Crystal	Space group	experimental value	Functional	Remark	Average volume per atom [Å3/atom]
N3 Nb1 Ta2	P-62m, hexagonal	-	TPSS	-	11.6
ordered Sn0.5Si0.5S2	P-4m2, tetragonal	-	PBE+D3(BJ)	-	22.9
Ba2 O6 Sb1 V1	Pm, monoclinic	-	PET-OMat-S (machine-learned potential)	doubtful: it relaxed to a cell whose proportions differ from the given one's by over 8%	18.4
ordered Mg0.5Zn0.5	Pmmn, orthorhombic	-	PBEsol	-	17.3
ordered In0.125Ga0.375Al0.5P0.75As0.25	Cm, monoclinic	-	GFN1-xTB (tight binding)	-	22.4
c-boron phosphide	-	volume = 11.68 Å³/atom (diffraction)	r2SCAN+D3(BJ)	-	11.5
ordered InP0.6As0.4	R3m, rhombohedral	-	PET-OMat-S (machine-learned potential)	-	27.7
Au1 Cu2 Ni6 Sn3	P-3m1, trigonal	-	MACE-MPA-0 (machine-learned potential)	-	13.9
K2NiAs2	Cmcm	volume = 26.32 Å³/atom (diffraction)	LDA	-	24.2
ordered In0.5Al0.5Sb	P-4m2, tetragonal	-	LDA	-	30.7
scandium monosulfide	Immm, orthorhombic	ScS (Fm-3m): volume = 17.23 Å³/atom (diffraction)	MACE-MPA-0 (machine-learned potential)	-	17.6
ordered Sc0.5Al0.5HfZrN	P3m1, trigonal	-	SevenNet-l3i5 (machine-learned potential)	-	16.8
ferroelectric LiNbO3	R3c	volume = 10.62 Å³/atom (300 K, diffraction)	SevenNet-0 (machine-learned potential)	-	11.1
HfTaTiVSi8	Cm	-	PBEsol	-	14.3
ordered Sn0.5Ge0.5O2	P2_1/c, monoclinic	-	rigid-ion Morse (force field)	-	10.6
CuAg3Br4	P-43m	-	vdW-DF-cx	-	28.1
As1 B2 N1	P3m1, trigonal	-	PET-OMat-S (machine-learned potential)	-	9.9
Ge1 Hf1 O4	Cmmm, orthorhombic	Ge1 Hf1 O4 (I41/a): volume = 10.34 Å³/atom (diffraction)	PBE	-	11.2
BaCuCoAs2	I-4m2	-	PET-OMat-S (machine-learned potential)	-	20.8
ordered AlSb0.4P0.4As0.2	C2, monoclinic	-	MACE-MPA-0 (machine-learned potential)	-	24.3
Se1 Te1	C2, monoclinic	-	MACE-MPA-0+D3(BJ) (machine-learned potential)	doubtful: it relaxed to a cell whose proportions differ from the given one's by over 8%	27.5
ordered Sn0.5Ge0.5InO3	R3, rhombohedral	-	PBE	-	13.5
As1 Ga1 In1 N1	R3m, rhombohedral	-	PET-OMat-S (machine-learned potential)	-	19.5
Ge1 O6 Si2	C222, orthorhombic	-	PBE	-	15.1